First-principles data

* N5Ta4W [P-6m2, hexagonal], uniaxial strain ε = +2% along [0001]: LAK calculated bandgap 0.00 eV
* cadmoselite (CdSe): DFT (LDA) lattice parameter a 4.259 angstrom, lattice parameter c 6.961 angstrom, calculated density 5.812 g/cc, mean nearest-neighbour (NN) spacing 2.608 angstrom; vs observed: a = 6.05 Å, density = 5.68 g/cm³ (hexagonal, single crystal, 293 K)
* BiIn [R-3m, rhombohedral]: PW91 (remark: doubtful: it includes the strain energy of another functional's geometry) enthalpy of formation 0.08 eV/atom
* Zr2TaCo2Si3 [Cmc21], -1.6% biaxial strain in the (001) plane: DFT-PBE electronic DOS in a window of about ±0.4 eV centered on the Fermi energy 0.643 states/eV per atom
* AgBiCrMoO8 [I-4, tetragonal], -2% equibiaxial strain in (110): DFT-PBE atomic volume 13.3 A^3/atom
* GeN8Si5 [I-4, tetragonal], +1.5% equibiaxial strain in (100): r²SCAN+D3(BJ)-ATM ⟨ε∞⟩ 4.557, directionally averaged long-wavelength refractive index 2.135
* Ca2O6SiTi [P4/mmm, tetragonal]: DFT-PBE calculated lowest direct bandgap 2.328 eV
* LaAlGe [I41md]: WC electronic DOS in a window of about ±0.2 eV centered on the Fermi energy 0.233 states/eV per atom
* γ-GaSe [R3m, rhombohedral], -2% equibiaxial strain in (0001): SevenNet-0+D3(BJ) (machine-learned potential) atomic volume 24.0 A^3/atom; vs observed: unstrained GaSe (P63/mmc): volume = 24.13 Å³/atom (diffraction)
* CdClHO [P63mc, hexagonal], uniaxial strain ε = +1.2% along [11-20]: PET-OMat-S (machine-learned potential) E_strain 0.408 meV atom⁻¹, uniaxial stress (+ tensile, − compressive) 0.669 GPa
* SrCd3F8 [Pm-3m]: DFT-r2SCAN atomic volume 13.8 A^3/atom
* emplectite (BiCuS2), +3.6% equibiaxial strain in (001): PBEsol+U electron effective mass 0.36 m_0